Computed values

When Bi2 Br1 Cl2 I3 (space group P1, no. 1) is calculated with PET-OMat-S+D3(BJ) (machine-learned potential), the compression modulus is 10 GPa.
In the lab, Pt1 Sb2 (Pa-3) shows a formation enthalpy of -161 kJ/mol (at 298 K, by direct synthesis calorimetry). When Pt1 Sb2 (space group Pnnm, no. 58) is calculated with SCAN+rVV10, the formation energy is -0.6 eV atom⁻¹.
We ran DFT-PBEsol on Fe2 Sb2 Sr1 (space group P$\bar{3}$m1, no. 164) and found that its compression modulus is 60 GPa.
We ran DFT-r2SCAN on Ba4Cd (space group I4/m) (remark: without LO-TO splitting) and found that its top zone-centre optical mode is 86 cm⁻¹.
When H6 In1 Mn1 V1 (space group P312, no. 149) is calculated with DFT-PBEsol, the volume is 10 Å3/atom.
We ran DFT-r2SCAN on Ca1 Se7 Y4 (space group Cm, no. 8) and found that its polycrystalline transverse sound velocity is 2.412 km s⁻¹ and its Θ$_{D}$ (elastic) is 269.6 K.
When RuPt (space group Pmma) (on the lattice of FePt) is calculated with DFT-HSE06, the calculated band gap is 0.0 eV.
When Mg1 O1 (space group P3m1, no. 156) (lattice fixed to that of ZnO) is calculated with DFT-PBEsol, the wavenumber of the lowest-lying optical phonon at the Brillouin zone centre (negative if imaginary) is 90.93 cm⁻¹.
We ran r²SCANh on As2 Ga5 P2 Sb1 (space group R3m, no. 160) (at 6 gigapascals) and found that its volume is 21 Å3/atom.
We ran HISS+SOC on C15 NbCr$_{2}$ (uniaxial strain ∥ [001]: -0.8%) and found that its calculated band gap is 0.0 eV.
We ran DFT (LDA) on As1 Ca2 Mg1 N1 (space group P4/mmm, no. 123) and found that its wavenumber of the lowest-lying optical phonon at the Brillouin zone centre (negative if imaginary) is 55.27 cm⁻¹.
When La2CuO2 (space group I4/mmm) is calculated with SevenNet-l3i5 (machine-learned potential), the wavenumber of the lowest-lying optical phonon at the Brillouin zone centre (negative if imaginary) is 42.29 cm⁻¹.
When Ba1 Ge1 Pt1 Sr1 (space group R3m, no. 160) is calculated with WC, the mean density of states in a window of roughly ±0.2 eV centred on E$_{F}$ is 0.660 states/eV per atom and the mean Fermi velocity ⟨v$_{F}$⟩ is 2.779 10⁵ m/s.
When C4 Hf3 Mo1 (space group Pm$\bar{3}$m, no. 221) is calculated with DFT-r2SCAN, the volume is 12 Å3/atom.
When Cu1 K1 Mg1 S2 (space group P2/c, no. 13) is calculated with DFT (LDA), the calculated band gap is 2.4 eV.
We ran rSCAN on MgBeAsH (space group P3m1) (on the lattice of MgBePH) and found that its calculated band gap is 0.0 eV.
We ran WC on InGa2Sn (space group P4/mmm) and found that its volume is 22 Å3/atom.
We ran SG4 on ordered Cd$_{0.2}$Zn$_{0.8}$Te (space group Imm2, no. 44) and found that its volume is 29 Å3/atom.
When chalcopyrite AgAlSe$_{2}$ is calculated with DFT-r2SCAN, the C$_{44}$ is 21.47 GPa, the Poisson's ratio from the Hill-averaged bulk and shear moduli is 0.365, the v$_{L}$ (polycrystal) is 4.104 km s⁻¹, the polycrystalline transverse sound velocity is 1.893 km s⁻¹ and the Θ$_{D}$ (elastic) is 218.4 K.
We ran DFT-HSE06 on cubic Pt$_{3}$Al (biaxial ε$_{∥}$ = +0.8%, (110) plane) and found that its wavenumber of the lowest-lying optical phonon at the Brillouin zone centre (negative if imaginary) is 98.01 cm⁻¹.
Experiment gives In1 Na1 O2 (rhombohedral delafossite, R-3m) a band gap of 3.9 eV (powder, diffuse reflectance spectroscopy). When In1 Na1 O2 (space group I$\bar{4}$2d, no. 122) is calculated with DFT-HSE06 (remark: doubtful: it relaxed to a cell whose proportions differ from the given one's by over 8%), the calculated direct gap E$_{g}$,dir is 3.053 eV.
We ran DFT-PBEsol on RbTaF6 (space group Fm-3m) (+1% uniaxial strain along [001]) (remark: without LO-TO splitting) and found that its top zone-centre optical mode is 679 cm⁻¹.
When Fr1 H2 Pt1 (space group Cmcm, no. 63) is calculated with DFT-r2SCAN, the formation energy is -0.3 eV atom⁻¹.
When Ca1 Co1 H6 Li1 (space group F$\bar{4}$3m, no. 216) (biaxial ε$_{∥}$ = +1%, (110) plane) is calculated with DFT-r2SCAN, the volume is 9 Å3/atom.